Simulation summary

When ZrNH (#216) is calculated with AM05, the cell volume per atom is 10 Å³ per atom.
When FeGaGe (#216) is calculated with DFT-PBEsol, the cell volume per atom is 15 Å³ per atom.
We ran DFT-PBEsol on L10 MnPd (#123) (-0.75% strain applied along the [110] axis) and found that its cell volume per atom is 14 Å³ per atom. Measurements on unstrained MnPd (P4/mmm) find a volume of 14.84 Å³/atom (diffraction).
When WPtAg (#129) ((001) plane strained biaxially by +1.2%) is calculated with DFT-PBEsol, the cell volume per atom is 16 Å³ per atom.
We ran hybrid DFT (HSE06) on Ta3Mn3Ir3Al2Tl (Imm2) (-2.25% biaxial strain in the (001) plane) and found that its cell volume per atom is 14 Å³ per atom.
When MgScV2N (#123) is calculated with DFT-PBEsol, the cell volume per atom is 14 Å³ per atom.
When Mg2Ga2S5 (P-3m1) is calculated with r2SCAN+D3(BJ), the cell volume per atom is 20 Å³ per atom.
When ordered Sn0.5Ge2.5Pb (#160) is calculated with r2SCAN+SOC, the cell volume per atom is 29 Å³ per atom.
We ran DFT-PBEsol on CsCuS (#63) (+1.2% strain applied along the [010] axis) and found that its cell volume per atom is 33 Å³ per atom.
When ordered Ga0.5Al0.5Bi (#122) is calculated with DFT-PBEsol, the cell volume per atom is 32 Å³ per atom.
We ran DFT-PBEsol on rhodium aluminide (#123) and found that its cell volume per atom is 13 Å³ per atom.
When calcium magnesium dioxide (#59) ((001) plane strained biaxially by +2.4%) is calculated with rigid-ion Morse (force field), the cell volume per atom is 12 Å³ per atom.
We ran DFT (r2SCAN) on copper zinc tin sulphide (#111) ((001) plane strained biaxially by -3.6%) and found that its cell volume per atom is 19 Å³ per atom. In experiments on unstrained Cu2ZnSnS4 (I-4), the volume is 20.02 Å³/atom (293 K, diffraction).
When IrPt2Zn (P4/mmm) is calculated with HSE12s, the cell volume per atom is 14 Å³ per atom.
We ran PET-OMat-S (machine-learned potential) on Sr3AlIn2 (#123) and found that its cell volume per atom is 33 Å³ per atom.
We ran HSE06+D3 on Hf2S3Se (Pm) (-2.25% biaxial strain in the (100) plane) and found that its cell volume per atom is 23 Å³ per atom.
We ran DFT (r2SCAN) on ordered Sn0.25Si0.75 (#115) and found that its cell volume per atom is 23 Å³ per atom.
When In3AlPAs3 (Cm) is calculated with hybrid DFT (HSE06), the cell volume per atom is 26 Å³ per atom.
When Sr4Ir4AlGaSi2 (#107) is calculated with DFT (r2SCAN), the cell volume per atom is 23 Å³ per atom.
We ran r2SCAN-L on ordered Cd0.5Hg0.5S (#115) (P = 8 GPa) and found that its cell volume per atom is 23 Å³ per atom.
We ran optB88-vdW on ordered Rb0.8Li0.2H (#166) and found that its cell volume per atom is 23 Å³ per atom.
We ran PET-OMAD-S (machine-learned potential) on dilithium peroxide (#189) (+1% strain applied along the [1-100] axis) and found that its cell volume per atom is 8 Å³ per atom. In experiments on unstrained LiO (P63/mmc), the volume is 8.37 Å³/atom (diffraction).
When GeSi10C (#156) ((11-20) plane strained biaxially by +1.5%) is calculated with r2SCAN+rVV10, the cell volume per atom is 19 Å³ per atom.
We ran AM05 on Zr2AuP (Amm2) and found that its cell volume per atom is 18 Å³ per atom.